DFT results

## BaPtCdSn2 in Imm2, orthorhombic
DFT-LDA results
density of states within about 0.2 eV of the Fermi level: 0.463 states/eV per atom

## HgSiF6 in R-3, rhombohedral
HSE results
calculated band gap: 5.25 eV

## Sb4Te4SeS in P2/m, monoclinic
HSE06+D3(BJ) results
calculated band gap: 0.15 eV

## Mn2Ge in P6_3/mmc, hexagonal, +0.5% biaxial strain in the (0001) plane
rev-vdW-DF2 results
net magnetic moment: 1.41 μB per atom

## 1T-SnSe2, +4.5% shear strain between [11-20] and [1-100]
DFT-LDA results
remark: without LO-TO splitting
highest zone-center phonon frequency: 246 cm⁻¹

## bcc Al
r²SCAN results
density of states within about 0.2 eV of the Fermi level: 0.392 states/eV per atom
Drude plasma energy (mean over directions): 13.61 eV
resistivity times mean free path, ρλ (mean over directions): 4.598 10⁻¹⁶ Ω m²
energy relative to the fcc structure: 119.9 meV/atom
experiment: Al (Fm-3m): plasma energy 14.76 eV (Drude fit to measurements, epsilon infinity taken as 1), product of resistivity and mean free path 7.6 10⁻¹⁶ Ω m² (single crystal, by Fuchs' model, residual resistivity against thickness)

## GaAlB3N5 in R3m, rhombohedral
DFT-LDA results
remark: doubtful: it includes the strain energy of another functional's geometry
formation energy: -1.09 eV per atom

## ordered Nb4Mo0.5W0.5 in P-1, triclinic
HSE results
density of states within about 0.4 eV of the Fermi level: 0.940 states/eV per atom
energy of mixing from Nb4Mo and Nb4W in the I4/m structure: 1.014 meV/atom

## B19′ NiTi, +3.6% shear strain between [100] and [010]
HSE results
remark: without LO-TO splitting
highest zone-center phonon frequency: 259 cm⁻¹

## Mo3Rh2Co in P-6m2, hexagonal
DFT-LDA results
net magnetic moment: 0.04 μB per atom

## rutile HfO2 in P42/mnm, at 2.5 GPa
HSE results
remark: without LO-TO splitting
highest zone-center phonon frequency: 816 cm⁻¹
experiment: HfO2 (P21/c) at ambient pressure: highest zone-centre phonon 773 cm⁻¹ (Raman scattering)

## AlAsO4 in P3121
r2SCAN+D4 results
lowest optical phonon at the zone centre (negative if imaginary): 50.78 cm⁻¹
mean electronic relative permittivity: 2.599
long-wavelength refractive index (mean over directions): 1.612
birefringence (extraordinary less ordinary index): 0.015
experiment: refractive index 1.596 (trigonal, at 589.6 nm)

## ScAuTe2 in R-3m
GW (G0W0@HSE06) results
calculated smallest direct gap: 2.080 eV

## Cs3AgMoWO8 in P3m1, trigonal
GGA-PBEsol results
lowest optical phonon at the zone centre (negative if imaginary): 30.29 cm⁻¹
mean electronic relative permittivity: 3.359
long-wavelength refractive index (mean over directions): 1.833
birefringence (extraordinary less ordinary index): 0.003

## Mg3CuAg2 in P4/mmm, tetragonal
GGA-PBEsol results
volume: 16.8 Å³ per atom

## Mo3S5Se in P3m1, trigonal
GFN1-xTB (tight binding) results
remark: doubtful: it relaxed to a cell whose proportions differ from the given one's by over 8%
mean electron effective mass: 0.81 electron masses